DFT results

HISS gives orthorhombic NaGe6 [Cmcm] a calculated Eg of 0.00 eV.
PBEsol0 predicts that AuAgCl6 [P312] (+1.5% biaxial strain in the (0001) plane) (remark: doubtful) has a calculated Eg of 1.78 eV.
HSE06 predicts that monoclinic Ga6PAs5 [C2] ([100] axis strained by +3%, remaining dimensions unchanged) has a calculated Eg of 1.16 eV.
r²SCAN predicts that Sc4Pt2CoNi [R-3m] (at 8 GPa) has a calculated Eg of 0.00 eV.
TM gives triclinic C16H12N2O8PtS4 [P-1] (P = 4 GPa) a calculated Eg of 1.01 eV.
GW (G0W0 from r2SCAN) predicts that rhombohedral SnSb2Te4 [R-3m] (uniaxial strain ε = -1.5% along [1-100]) has a calculated Eg of 0.43 eV.
BLYP predicts that rhombohedral Al4PSb3 [R3m] has a calculated Eg of 0.28 eV.
HSE06 predicts that Pb2B2SiO7 [P-421m] has a calculated Eg of 4.15 eV.
PBEsol predicts that trigonal Tl2LiCrH6 [P-3m1] (remark: doubtful: the gap is so narrow that the bands may be crossed or inverted) has a calculated Eg of 0.13 eV.
HSE12 predicts that Cr2FePt9 [P4/mmm] has a calculated Eg of 0.00 eV.
PBEsol predicts that ScNb4Fe5 [P4/mmm] (+2.4% uniaxial strain along [100], other dimensions held) has a calculated Eg of 0.00 eV.
sX-LDA predicts that tetragonal FrRb2TaTe4 [I-42m] (I-42m ordered phase) has a calculated Eg of 1.67 eV.
PBEsol predicts that YPtSiGe [C2/m] has a calculated Eg of 0.00 eV.
r²SCAN predicts that monoclinic Ti3Co2Ni [C2/c] ([001] axis strained by -2.25%, remaining dimensions unchanged) has a calculated Eg of 0.00 eV.
PBEsol gives InGa3As2Bi2 [Pmm2] a calculated Eg of 0.00 eV.
PBEsol predicts that orthorhombic Co4PtCu [Pmm2] has a calculated Eg of 0.00 eV.
PBEsol predicts that La2AlSi [Amm2] (-4.5% biaxial strain in the (010) plane, other dimensions held) has a calculated Eg of 0.00 eV.
PBEsol+DMFT gives tetragonal TaNbW6 [P4/mmm] (+2% equibiaxial strain in (001)) a calculated Eg of 0.00 eV.
M05-2X predicts that monoclinic Cs4Pb4I3Cl9 [Pm] (+1% equibiaxial strain in (100)) has a calculated Eg of 5.90 eV.
r²SCAN predicts that orthorhombic PtNi5Si6 [Pmm2] has a calculated Eg of 0.00 eV.
WC gives TiMoN [I41md] (+2% uniaxial strain along [110]) a calculated Eg of 0.00 eV.
DD-RSH-CAM gives monoclinic C3H6MoN2O6 [P21/m] (P = 3 GPa) a calculated Eg of 5.56 eV.
vdW-DF3-opt1 gives tetragonal TiCo4Al3 [P4/mmm] (+2.4% equibiaxial strain in (110)) a calculated Eg of 0.00 eV.
HSE06 gives monoclinic Sr4AsBr5 [C2/m] a calculated Eg of 2.69 eV.
PBEsol predicts that trigonal CdZn2Se3 [P3m1] (at the lattice parameters of CdZn2S3) has a calculated Eg of 1.10 eV.
PBEsol gives Mo3W5 [Im-3m] a calculated Eg of 0.00 eV.
r²SCAN gives Ba2CaMgCd2Bi2As2 [Cm] a calculated Eg of 0.41 eV.
HSE06 predicts that monoclinic Si4Ge7C5 [Pm] has a calculated Eg of 0.00 eV.
vdW-DF predicts that tetragonal FeCo2Al4 [I4/mmm] has a calculated Eg of 0.00 eV.
HSEsol gives a free-standing 2D crystal of Hf2S3Se a calculated Eg of 1.63 eV.
QSGW predicts that rhombohedral CaInCl3 [R3m] has a calculated Eg of 6.73 eV.
In experiments on unstrained MgBi2O6 (trirutile, P42/mnm), the band gap is 1.66 eV (powder, UV-Vis diffuse reflectance). B3PW91 gives MgBi2O6 [P42/mnm] (+3% uniaxial strain along [110]) a calculated Eg of 1.26 eV.